DFT results

[GFN1-xTB (tight binding)] ordered Si₀.₁₂₅Ge₀.₈₇₅ (space group P4̄3m, cubic), ε_biax = -1.5% in the (001) plane (remark: doubtful: the gap is so narrow that the bands may be crossed or inverted): theoretical smallest direct gap = 0.184 eV
[DFT (PBE)] SbTaAs₂Cl₂ (space group P3m1, trigonal): electronic density of states near the Fermi level (within about 0.2 eV) = 0.772 states/eV per atom
[MACE-MPA-0 (machine-learned potential)] In3GaAs4 (space group Cm): lowest q = 0 optical phonon frequency ν_opt (minus sign if imaginary) = 46.88 cm-1
[MS2] CsCl-type MnHg (space group Pm3̄m, cubic) (remark: not the ground state): electronic density of states near the Fermi level (within about 0.2 eV) = 0.476 states/eV per atom, ⟨vF⟩ = 7.216 10⁵ m/s, DOS spin polarization near EF = -42.59 %, maximum spin magnetic moment on a single atom = 3.994 Bohr magnetons; vs experiment: ordered moment 3.9 μB (for Mn, neutron diffraction)
[DFT (PBEsol)] Cd₃Zn₃SSe₅ (space group P3m1, trigonal): K0 = 58 GPa
[DFT (PBEsol)] β-silicon nitride, ε_biax = -2.25% in the (101̄0) plane: V/N = 10.2 A^3/atom; vs experiment: unstrained Si3N4 (P63/m): volume 10.42 Å³/atom (diffraction)
[PET-OMat-S (machine-learned potential)] HgZn3S4 (space group P3m1), +1.5% biaxial strain in the (0001) plane: strain energy = 3.456 meV/atom, average in-plane stress (σxx + σyy)/2 (tensile > 0) = 1.674 GPa
[DFT (LDA)] ZnCTe₂ (space group R3m, rhombohedral): E_f = 0.78 eV atom⁻¹
[DFT (PBEsol)] LaGa₂ (space group P6/mmm, hexagonal): a-axis lattice constant = 4.295 Å, unit-cell edge length c = 4.369 Å, density ρ = 6.621 g/cm3, average nearest-neighbour interatomic distance = 2.755 Å; vs experiment: a = 4.329 Å (hexagonal)
[DFT (PBE)] NdSH (space group P4/nmm, tetragonal): V/N = 16.6 A^3/atom
[PBE+D3(BJ)] Li₂H₂PCl (space group Pm, monoclinic): theoretical band gap Eg = 0.00 eV
[PBE+U] Sr₄MnRe₂O₁₂ (space group R3m, rhombohedral): magnetization M = 0.26 Bohr magnetons per atom